Simulation summary

Formula & Space group & System & Functional & Volume per atom [Å^3/atom] & experiment \\
\hline
L12 TiCo3 & Pm-3m, #221 & (110) in-plane biaxial strain of +1.5% & MEAM (force field) & 11.9 & unstrained TiCo3 (Pm-3m): volume = 11.80 Å³/atom (diffraction) \\